Compound & Symmetry & System & Theory & Remark & Result & measured \\
\hline
rhombohedral La2AsTe & No. 160 & - & r2SCAN meta-GGA & - & electron-phonon resistivity at 300 K 69 uOhm cm & - \\
tetragonal Na2InPS4 & No. 121 & - & DFT-LDA & doubtful: it includes the strain energy of another functional's geometry & formation energy per atom -0.7 eV per atom & - \\
MoWS6 & C2/m & - & SCAN+rVV10 & - & formation energy per atom -0.3 eV per atom & - \\
tetragonal V3Mo5 & No. 123 & - & SG4 & - & average volume per atom 14 Å3/atom & - \\
triclinic Hf2Nb3V3S12 & No. 1 & - & HSE06 hybrid DFT & - & formation energy per atom -1.2 eV per atom & - \\
hexagonal Ru7Ir & No. 187 & - & PET-OMAD-S (machine-learned potential) & - & C44 171.7 GPa; ν_H 0.256; longitudinal wave velocity of the polycrystalline aggregate 6.516 km/s; transverse wave speed c_T in a polycrystalline solid 3.729 km/s; elastic Debye temperature θ_D 519.4 K & - \\
hafnon (HfSiO4) & - & -3% axial strain in the [110] direction & RS-DDH+SOC & - & theoretical minimum direct band gap 8.579 eV & - \\
rhombohedral NiSnO3 & No. 148 & - & r2SCAN meta-GGA & without LO-TO splitting & highest phonon wavenumber at q = 0 (without LO–TO splitting) 626 cm⁻¹ & - \\
Ca2SnGeSe4 & P2/m & -1.5% biaxial strain in the (001) plane & HSE06 hybrid DFT & - & theoretical minimum direct band gap 1.555 eV; strain energy 3.258 meV per atom; avg. in-plane stress (+ = tension) -1.361 GPa & - \\
trigonal Ca2SnSe3 & No. 164 & - & DFT (PBEsol) & - & wavenumber of the lowest-lying optical phonon at the Brillouin zone centre (negative if imaginary) 61.48 cm⁻¹ & - \\
tetragonal MoRuHg & No. 107 & - & r2SCAN meta-GGA & - & theoretical energy band gap 0.0 eV & - \\
tetragonal AlTaO4 & No. 88 & - & evGW@r2SCAN & - & theoretical energy band gap 6.0 eV & - \\
V4C2AsSe & P-6m2 & - & DFT (PBEsol) & - & C33 335.1 GPa; C44 139.5 GPa; ν_H 0.264; longitudinal wave velocity of the polycrystalline aggregate 7.341 km/s; transverse wave speed c_T in a polycrystalline solid 4.156 km/s; elastic Debye temperature θ_D 606.7 K & - \\
Ga2Al3As3Sb2 & Imm2 & +3% biaxial strain in the (001) plane, other dimensions held & DFT (PBEsol) & - & strain energy 18.60 meV per atom; avg. in-plane stress (+ = tension) 3.699 GPa & - \\
orthorhombic Zr2Ni2Sn & No. 65 & - & r2SCAN-L & - & density of states within about 0.2 eV of the Fermi energy 0.636 states/eV per atom & - \\
monoclinic Pb5SnS6 & No. 12 & - & DFT (PBEsol) & - & average volume per atom 25 Å3/atom & - \\
orthorhombic LaCoSi2 & No. 63 & - & HSE12s & - & magnetic moment per atom 0.5 μ_B/atom & - \\
alpha-Zn2V2O7 & No. 15 & +0.75% shear, axes [010] and [100] & HISS & - & theoretical minimum direct band gap 4.801 eV & - \\
monoclinic Mg3BiI3 & No. 6 & - & PET-OMat-S (machine-learned potential) & - & formation energy per atom -0.8 eV per atom & - \\
monoclinic NaTl4Br3I2 & No. 12 & - & rev-vdW-DF2 & - & average volume per atom 38 Å3/atom & - \\
cubic NaCdCl3 & No. 221 & - & DFT (PBEsol) & - & wavenumber of the lowest-lying optical phonon at the Brillouin zone centre (negative if imaginary) -92.44 cm⁻¹ & - \\
tetragonal VWCo2Sb2 & No. 115 & - & rSCAN & doubtful: it includes the strain energy of another functional's geometry & formation energy per atom 0.1 eV per atom & - \\
BaPdCuGa & R3m & +1.5% biaxial strain in the (0001) plane & DFT (PBEsol) & - & density of states within about 0.2 eV of the Fermi energy 0.604 states/eV per atom; average Fermi velocity 4.965 10⁵ m/s; strain energy 5.169 meV per atom; avg. in-plane stress (+ = tension) 2.416 GPa & - \\
monoclinic SnGe4Se2Te3 & No. 8 & - & r2SCAN meta-GGA & - & bulk modulus B_0 31 GPa & - \\
trigonal Hg8S7Se & No. 156 & - & HSE12+SOC & - & theoretical minimum direct band gap 0.216 eV & - \\
ScGaAl2N4 & P-42m & +0.5% biaxial strain in the (001) plane & WC & - & theoretical energy band gap 2.9 eV & - \\
hexagonal ScRuSi & No. 189 & - & SCAN & - & density of states within about 0.2 eV of the Fermi energy 0.225 states/eV per atom & - \\
orthorhombic MgInAl & No. 74 & - & PET-OMAD-S (machine-learned potential) & - & formation energy per atom 0.1 eV per atom & - \\
LaCo2Ga & R-3m & - & DFT (PBEsol) & - & density of states within about 0.2 eV of the Fermi energy 1.071 states/eV per atom; average Fermi velocity 2.520 10⁵ m/s; spin polarisation of the electronic states near the Fermi level -32.51 %; shear modulus (VRH average) 41.59 GPa; Hill-averaged Young's modulus 108.7 GPa; C11 197.1 GPa & - \\
LaInF6 & Fm-3m & - & HSE06 hybrid DFT & - & conduction-band effective mass 0.68 m0 & - \\
trigonal InGaN2 & No. 156 & -3% uniaxial deformation along [0001], cell otherwise fixed & r2SCANh & - & theoretical minimum direct band gap 1.576 eV; strain energy 13.09 meV per atom; uniaxial stress (tension positive) -10.31 GPa & In0.5Ga0.5N (alloy, wurtzite, P63mc): band gap 1.75 eV (film, 295 K, optical absorption) \\
NaCa2SbO & P4/mmm & - & mBJ & - & theoretical minimum direct band gap 1.295 eV & - \\